Computed values

We ran PET-OMAD-S+D3(BJ) (machine-learned potential) on In8Te3Se3S2 (space group P3m1) (strained +3% in shear between [1-100] and [0001]) and found that its energy relative to the unstrained cell is 0.768 meV/atom and its shear stress is 0.298 GPa.

We ran PBE+D3(BJ) on Ge4S6TeSe (space group Pm) and found that its volume is 20.9 Å³ per atom.

Measurements on unstrained InN (P63mc) find a volume of 15.39 Å³/atom (diffraction). We ran GFN1-xTB (tight binding) on wurtzite indium nitride (space group P6_3mc) (uniaxial strain ε = +3% along [0001]) and found that its volume is 17.6 Å³ per atom.

When ZrPtSi (space group F-43m) is calculated with PBE0, the calculated band gap is 2.56 eV.

When WMoSSe3 (space group Cm) (strained +1.8% in shear between [010] and [100]) is calculated with GFN1-xTB (tight binding), the calculated band gap is 1.23 eV.

We ran SCAN on Ca3In (space group Fm-3m) and found that its calculated band gap is 0.00 eV.

We ran PBE+U on EuNi2Ga (space group Pnma) and found that its volume is 17.9 Å³ per atom.

We ran DFT (PBEsol) on Fe5CoNi2B8 (space group Pm) (uniaxial strain ε = -1% along [100]) and found that its density of states within about 0.4 eV of the Fermi level is 0.624 states/eV per atom, its spin polarisation near the Fermi level is -48.44 %, its largest spin moment on one atom is 0.955 μB, its energy relative to the unstrained cell is 0.432 meV/atom and its uniaxial stress, positive in tension is -1.618 GPa.